Simulation summary

According to r2SCAN+rVV10, Hg(OH)F [Pmn21] has a static relative permittivity of 11.8.
At the HSE06 level, beta-SbO2 [#15] shows a calculated electronic band gap of 3.59 eV. As measured, SbO2 (Pna21) has a band gap of 3.26 eV (powder, UV-vis absorption at room temperature).
According to an optimally tuned hybrid (PBE-based), AgGaSiTe4 [I-4] has a tuned fraction of short-range exact exchange of 29.1 % and a spread of the WF selected for tuning of 3.27 Å².
According to r2SCAN, Cs4MgC16 [#164] has a magnetic moment of 0.00 μB per atom.
At the r2SCAN level, SrGa2N2 [#166] shows an E_form of -0.58 eV per atom.
According to r2SCAN, CuIn5Se8 [#216] has an E_form of -0.64 eV per atom.
At the r2SCAN, from the Fermi surface level, Ca3Pd [#62] shows a mean plasma energy ħω_p of 2.66 eV.
At the r2SCAN level, Lu2Mo3O12 [Pbcn] (remark: without LO-TO splitting) shows a maximum zone-center phonon frequency (no LO-TO splitting) of 996 cm-1.
According to the Wannier-Mott model (on r2SCAN's masses and permittivity), matlockite-type BaHCl has an exciton radius in the hydrogenic Wannier-Mott model of 4.7 Å and an exciton binding energy in the hydrogenic Wannier model of 0.444 eV.
According to r2SCAN+rVV10, Fe2P-type BaCl2 has a wavenumber of the softest optical phonon of 47 cm-1 and a highest phonon frequency of 231 cm-1.
According to r2SCAN, K3PtC2 [#162] has a magnetic moment of 0.00 μB per atom.
According to r2SCAN, Reuss's bound at 300 K, DyGa3 [#221] has a r2SCAN Reuss-averaged bulk modulus at 300 K of 70.1 GPa.
According to r2SCAN, IrP2 [#14] has a magnetic moment of 0.00 μB per atom.
According to HSE06, GaSeCl [#11] has a calculated electronic band gap of 3.07 eV.
According to r2SCAN+rVV10, RbHgCl2 [#65] has a mean atomic volume of 36.9 Å³ per atom.
According to r2SCAN, KGaSe2 [#15] has an electronic part of the relative permittivity (εel) of 4.41.
At the HSE06, of the electrons alone, at long wavelengths level, MgSe2O5 [#60] shows an optical birefringence of 0.030 and a n of 1.803.
At the r2SCAN+rVV10 level, SnSe2 [#137] shows an E_form of -0.38 eV per atom. Experiment gives SnSe2 (P-3m1) a formation enthalpy of -124.7 kJ/mol (298 K).
At the r2SCAN level, HgCdPb3 [#107] shows a magnetic moment of 0.00 μB per atom.
According to r2SCAN, from the Fermi surface, Zr2BS MAX phase has a mean plasma energy ħω_p of 4.08 eV.
According to r2SCAN+rVV10, RbSnBr3 [#148] has a mean atomic volume of 40.8 Å³ per atom.
At the HSE06 level, K2Na3Au5H15 [#12] shows a calculated smallest direct gap of 1.34 eV.
According to PET-MAD, harmonic, on a structure that the potential relaxed and DFT didn't, Li2NbRu [#139] (element: Li) has a wavenumber of the lowest-lying q = 0 optical phonon computed with an ML potential (negative for an unstable mode) of 133 cm-1, a highest zone-centre mode wavenumber from an ML force field neglecting LO/TO splitting of 470 cm-1, a lowest phonon frequency at cell-doubling wavevectors from a machine-learning potential (negative if imaginary) of -78 cm-1, a largest imaginary phonon frequency from a machine-learning potential (given as negative, 0 if none) of -78 cm-1 and a highest phonon wavenumber calculated with a machine-learning force field of 479 cm-1.
According to r2SCAN+rVV10 with independent particles and r2SCAN+rVV10's gap, where absorption reaches 1 per μm, WOBr4 [I4] has a photon energy at α = 1 × 10⁴ cm⁻¹ of 1.28 eV.
According to r2SCAN, LaNiGe2Si [I4mm] has a ρ of 6.79 g/cm³, an energy relative to competing phases of 42 meV per atom, a crystal binding energy relative to isolated atoms of 4.84 eV per atom and a density of states at the Fermi level of 0.22 per eV per atom.
At the r2SCAN level, Ru2Al2Ge [#164] shows a magnetic moment of 0.00 μB per atom.
According to a constant relaxation time in r2SCAN with spin-orbit coupling, Cu2ZnSiTe4 [Pmm2] (temperature: 600) has an intrinsic (undoped) thermoelectric power at 600 K of -26 uV/K.
At the the Bethe-Salpeter equation (on r2SCAN's bands) level, NOF [#62] shows a BSE-calculated electron–hole binding energy of the lowest-lying spin-singlet exciton of 4.139 eV, a first bright exciton energy above S1 of 11 meV, a total oscillator strength per unit volume of the lowest-energy bright exciton of 0.14 per nm³, an oscillator strength f of the lowest-energy bright exciton, maximized over light polarization of 0.4 per nm³ and an exchange splitting between the lowest singlet and triplet excitons of 841.7 meV.
At the r2SCAN level, Mg(BH4)2 [P42nm] shows a magnetic moment of 0.00 μB per atom.
At the r2SCAN level, KPtH2 [P4/mmm] shows a ρ of 6.91 g/cm³, an energy relative to competing phases of 116 meV per atom, a crystal binding energy relative to isolated atoms of 3.13 eV per atom and a density of states at the Fermi level of 0.11 per eV per atom.
According to r2SCAN, CuF3 [#167] has a site magnetic moment (max.) of 1.12 μ_B.
According to isotropic Eliashberg theory in r2SCAN, LiPdH [#123] has a r2SCAN-based critical temperature within the isotropic Migdal–Eliashberg formalism of 0.5 K.